Computed values

| Formula | Symmetry | Case | Method | Remark | Result | expt. |
|---|---|---|---|---|---|---|
| Ca4MgTe5 (calcium magnesium telluride) | Immm | -1% biaxial strain in the (001) plane | HISS | - | theoretical smallest direct gap 2.939 eV | - |
| rutile SnO2 | P42/mnm | -3.6% biaxial strain in the (100) plane | r2SCAN | - | theoretical smallest direct gap 2.293 eV | unstrained SnO2 (rutile, P42/mnm): band gap = 3.6 eV (direct, low temperature) |
| Ga2O3 (gallium(III) oxide) | R3m | -1% biaxial strain in the (0001) plane | HSE06 | - | theoretical smallest direct gap 3.897 eV | unstrained Ga2O3 (β, monoclinic, C2/m): smallest direct gap = 4.76 eV |
| CdZn3Te4 (cadmium zinc telluride) | Pmm2 | - | HSE06 | - | theoretical smallest direct gap 1.980 eV | - |
| LaY3Pd4O10 | Pm | +2.4% biaxial strain in the (001) plane, other dimensions held | HSE06 | - | theoretical smallest direct gap 2.801 eV | - |
| MgCdTe2 (magnesium cadmium telluride) | P-4m2 | -1.2% biaxial strain in the (001) plane | evGW0@r2SCAN | - | theoretical smallest direct gap 2.811 eV | - |
| Be2SnSiAs4 | I-4 | - | HSE06 | - | theoretical smallest direct gap 1.673 eV | - |
| Cs4OBrI | I4mm | - | DD-RSH-CAM | - | theoretical smallest direct gap 3.817 eV | - |
| Hf2ZrGeO8 | I-4 | - | PBEsol0 | - | theoretical smallest direct gap 7.083 eV | - |
| RbCdCl3 | P63/mmc | - | DD-r2SCANH | - | theoretical smallest direct gap 6.884 eV | - |
| InScAl3N5 (indium scandium aluminum nitride) | R3m | on the lattice of InGaAl3N5 | r2SCAN | - | theoretical smallest direct gap 2.065 eV | - |
| ZnSe (zinc(II) selenide) | - | +4.5% uniaxial strain along [110] | WC | - | theoretical smallest direct gap 0.945 eV | unstrained ZnSe (F-43m): band gap = 2.8 eV (0 K) |
| rutile germania | P42/mnm | - | rSCAN | - | theoretical smallest direct gap 2.282 eV | band gap = 4.6 eV (rutile) |
| K2Na2MgZn3P4 | Fmm2 | +2% uniaxial strain along [100] | DD-RSH-CAM | - | theoretical smallest direct gap 1.795 eV | - |
| TeO3 | P6322 | - | LDA | doubtful: the gap is so narrow that the bands may be crossed or inverted | theoretical smallest direct gap 0.234 eV | - |
| PdTeO3 | P21/m | +1% biaxial strain in the (001) plane | GW (G0W0@r2SCAN) | - | theoretical smallest direct gap 2.242 eV | - |
| Zn5Se4Te | I-4m2 | -1% biaxial strain in the (100) plane | PBEsol | - | theoretical smallest direct gap 0.982 eV | - |
| Zr2PbGeS6Se2 | Cm | -0.5% biaxial strain in the (100) plane | LDA | - | theoretical smallest direct gap 0.590 eV | - |
| NaTlCdS2 (sodium thallium cadmium sulfide) | C2/m | - | evGW0@PBEsol | - | theoretical smallest direct gap 2.024 eV | - |
| AgP2 (silver diphosphide) | P21/c | -1% biaxial strain in the (100) plane | SCAN+rVV10 | - | theoretical smallest direct gap 0.872 eV | - |
| hexagonal zinc telluride | P63mc | +2.4% biaxial strain in the (0001) plane | PBEsol | - | theoretical smallest direct gap 1.115 eV | ZnTe (P63mc): band gap = 2.3 eV (nanostructure, micro-photoluminescence of single nanowires at room temperature) |
| MgS2 (magnesium sulfide) | Pa-3 | -2% biaxial strain in the (001) plane | GW (G0W0@r2SCAN) | - | theoretical smallest direct gap 4.343 eV | - |
| InAl3P2Sb2 | Cm | +2.25% shear strain between [010] and [001] | revTPSS | - | theoretical smallest direct gap 0.834 eV | - |
| GaIn4P2As3 | Imm2 | +1% biaxial strain in the (001) plane | HISS | - | theoretical smallest direct gap 1.240 eV; energy relative to the unstrained cell 1.678 meV/atom; mean in-plane stress, positive in tension 1.030 GPa | - |